Computed values

At the hybrid DFT (HSE06) level, WSrBa2O6 (space group Fm-3m, no. 225) (fixed Ba2CaWO6 cell) (remark: without LO-TO splitting) shows a highest phonon wavenumber at q = 0 (without LO–TO splitting) of 929 cm⁻¹.

According to MACE-MPA-0 (machine-learned potential), AgBa2 (space group I4/mmm, no. 139) has a second-order elastic constant C44 of 8.54 GPa, a polycrystalline Poisson's ratio ν (Hill average) of 0.246, a longitudinal acoustic velocity (polycrystalline average) of 2.420 km/s, a polycrystalline shear wave velocity of 1.404 km/s and a θ_D^el of 130.3 K.

At the hybrid DFT (HSE06) level, CsH2SI (space group Pmma, no. 51) (remark: doubtful: it relaxed to a cell whose proportions differ from the given one's by over 8%) shows a ΔE_f of -0.80 eV/atom.

Experimentally, unstrained SiC (2H, P63mc) has a band gap of 3.2 eV. According to hybrid DFT (HSE06), 2H-silicon carbide (space group P63mc, no. 186) (-0.75% equibiaxial strain in (11-20)) has a theoretical band gap E_g of 3.15 eV.

At the rev-vdW-DF2 level, fluorite-type PtAl2 (space group Fm-3m) shows a D(E) averaged from about 0.2 eV below to about 0.2 eV above E_F of 0.402 states/eV per atom and a Fermi velocity averaged over the Fermi surface of 9.799 10⁵ m/s.

According to DFT (r2SCAN), LaAcCs2S4 (space group P2/m, no. 10) (remark: doubtful) has an electron band mass of 0.57 m_0.

According to hybrid DFT (HSE06), Cs2SeSO5 (space group P1, no. 1) has an a of 5.407 Å, a lattice parameter b of 5.809 Å, a c of 7.852 Å, a volumetric mass density of 3.359 g/cm³ and a mean nearest-neighbor separation of 1.921 Å.

According to BEEF-vdW, Al2ScN3 (space group I-4m2, no. 119) has a V/N of 12.0 Å3/atom.

At the HSE06+BSE level, YFCl2 (space group C2/c) shows a binding energy E_b of the lowest-energy direct exciton of 0.890 eV, a first bright exciton energy E_X of 5.471 eV and a n(589 nm) with excitonic effects of 1.968.

When ScKS2 (R-3m) is measured, the volume is 22.76 Å³/atom (292 K, diffraction). At the WC level, ScKS2 (space group R-3m, no. 166) shows a V/N of 22.4 Å3/atom.

At the optB88-vdW level, CaSrO2 (space group I41/amd, no. 141) shows a V/N of 15.7 Å3/atom.

At the MACE-MPA-0+D3(BJ) (machine-learned potential) level, ThLi2Br6 (space group P-31m, no. 162) shows a ΔE_f of -1.95 eV/atom.

At the r²SCANh level, Mg2CdZnSe4 (space group P-4m2) (-2% biaxial strain in the (110) plane) shows a theoretical direct band gap of 2.757 eV.

At the DFT (r2SCAN) level, CaFe2O3 (space group Immm) shows a D(E) averaged from about 0.4 eV below to about 0.4 eV above E_F of 0.284 states/eV per atom, a degree of spin polarisation around E_F of -99.99 %, a highest Γ-point phonon frequency of the simulation cell of 511.1 cm⁻¹ and a largest on-site spin moment of 3.544 Bohr magnetons.

According to optB86b-vdW, InSnPSe (space group P3m1, no. 156) (fixed SnInAsSe cell) (remark: doubtful: the gap is so narrow that the bands may be crossed or inverted) has a theoretical direct band gap of 0.236 eV.

According to DFT-PBEsol, GaIn5P4As2 (space group P3m1, no. 156) has a ΔE_f of -0.21 eV/atom.